Computed values

With r2SCAN, we obtain for triiron silicide (Fe₃Si) (space group Fm3̄m) a volume of 11 Å³/atom. In experiments on it, the volume is 11.24 Å³/atom (diffraction).
Calculations on ReRb₂CsO₄ (space group I4̄) with LDA yield a calculated smallest direct gap of 2.058 eV.
With PBEsol, we obtain for Ni₇Ti (space group P6̄m2) (remark: without LO-TO splitting) a highest zone-center phonon of 299 cm-1.
With HSE06, we obtain for La3Au3Sb4 (space group I-43d) a calculated band gap of 0.9 eV. Measurements on La3Au3Sb4 (I-43d) find a band gap of 0.15 eV (polycrystal, optical reflectivity).
Calculations on MoPd (space group Pmma) with r2SCAN yield a lattice constant a of 4.460 Å, a lattice constant b of 2.718 Å, a lattice constant c of 4.956 Å, a density of 11.18 g/cm³, a mean distance to the nearest neighbour of 2.718 Å and a shortest distance from Pd to its first shell of neighbours of 2.718 Å.
With OFR2, we obtain for Pd₃Sr₂O₅ (space group Cmmm) (15 GPa) (remark: doubtful) a density of states within about 0.2 eV of the Fermi level of 0.582 states/eV per atom.
Calculations on Al₂NiIr₂MnTi₂ (space group P4̄m2) with PBEsol yield a lattice constant a of 4.195 Å, a lattice constant c of 6.003 Å, a density of 10.18 g/cm³ and a mean distance to the nearest neighbour of 2.565 Å.
With PBEsol, we obtain for Ti2ZrMoC4 (space group C2/m) a formation energy of -0.7 eV/atom.